DFT results

When TmNi2B2C (I4/mmm) is measured, a = 3.49, c = 10.628 Å (5 K, 11B-enriched, neutron powder diffraction). At the vdW-DF3-opt2 level, TmNi2B2C in I4/mmm shows a lattice constant a of 3.475 Å and a unit cell dimension c of 10.443 Å.
Experiment gives BaHgSe2 (Pmc21) a = 4.358, b = 14.881, c = 7.59 Å (153 K, diffraction, on the paper's own axes). At the DFT-r2SCAN level, BaHgSe<sub>2</sub> in Pmc2<sub>1</sub>, #26 shows a lattice constant a of 4.411 Å, a lattice parameter b of 15.017 Å and a unit cell dimension c of 7.681 Å.
According to PBE+D3, Na2CdGe2Se6 in Cc has a lattice constant a of 7.489 Å, a lattice parameter b of 13.216 Å, a unit cell dimension c of 12.059 Å and a lattice angle β of 98.42 degrees.
In experiments on AgSbO3 (Fd-3m), a = 10.244 Å (298 K, diffraction). According to DFT (LDA), AgSbO3 in Fd-3m has a lattice constant a of 10.178 Å.
As measured, Fe3P (I-4) has a = 9.1, c = 4.45 Å (tetragonal). According to revPBE+D3, Fe3P in I-4 has a lattice constant a of 8.901 Å and a unit cell dimension c of 4.315 Å.
According to revPBE, BaAl<sub>4</sub>Se<sub>7</sub> in Pc, #7 has a lattice constant a of 7.813 Å, a lattice parameter b of 6.739 Å, a unit cell dimension c of 15.230 Å and a lattice angle β of 120.74 degrees.
According to LAK, jeppeite (K<sub>2</sub>Ti<sub>6</sub>O<sub>13</sub>) has a lattice constant a of 15.706 Å, a lattice parameter b of 3.793 Å, a unit cell dimension c of 9.220 Å and a lattice angle β of 99.92 degrees.
In the lab, Cd (P63/mmc) shows a = 2.979, c = 5.616 Å (hcp, polycrystal, 298 K, powder x-ray diffraction). According to RPBE, hcp Cd in P63/mmc has a lattice constant a of 3.087 Å and a unit cell dimension c of 5.895 Å.